Calculated properties

We ran GFN1-xTB (tight binding) on Ga4P2AsSb (Pmm2) (biaxially strained by +1% in the (100) plane) and found that its volume per atom is 24.6 Å³ per atom.
Measurements on SnO2 (P42/mnm) find a volume of 11.92 Å³/atom (diffraction). When SnO2 (P3121) is calculated with SevenNet-l3i5+D3(BJ) (machine-learned potential), the volume per atom is 16.2 Å³ per atom.
We ran DFT-PBEsol on ordered HgSe0.75S0.25 (P-43m) (biaxially strained by -2.4% in the (001) plane) and found that its volume per atom is 27.7 Å³ per atom.
When SrCaHf2O6 (Fm-3m) is calculated with DFT (r2SCAN), the volume per atom is 13.8 Å³ per atom.
Experiment gives In2S3 (R-3c) a volume of 21.83 Å³/atom (diffraction). We ran r²SCAN+rVV10 on In2S3 (R-3m) and found that its volume per atom is 22.4 Å³ per atom.
We ran SCAN on In4P3Sb (Amm2) and found that its volume per atom is 27.7 Å³ per atom.
When PtCoOSe (R3m) (biaxially strained by -0.8% in the (0001) plane) is calculated with PET-OMat-S (machine-learned potential), the volume per atom is 14.9 Å³ per atom.
When ordered AlSe0.125S0.875 (P3m1) (at 0.5 GPa) is calculated with PET-OMat-S+D3(BJ) (machine-learned potential), the volume per atom is 21.4 Å³ per atom.
We ran DFT-PBEsol on Co2HfPt2 (I4/mmm) and found that its volume per atom is 15.1 Å³ per atom.
We ran RPBE on CuCdS2 (P-4m2) (at 6 GPa) and found that its volume per atom is 20.6 Å³ per atom.
When TaMoS3Se (P3m1) (biaxially strained by +1% in the (0001) plane) is calculated with r²SCAN+D3(BJ), the volume per atom is 19.6 Å³ per atom.
We ran DFT-PBEsol on ordered ZnGa0.25Al1.75 (R3m) and found that its volume per atom is 17.5 Å³ per atom.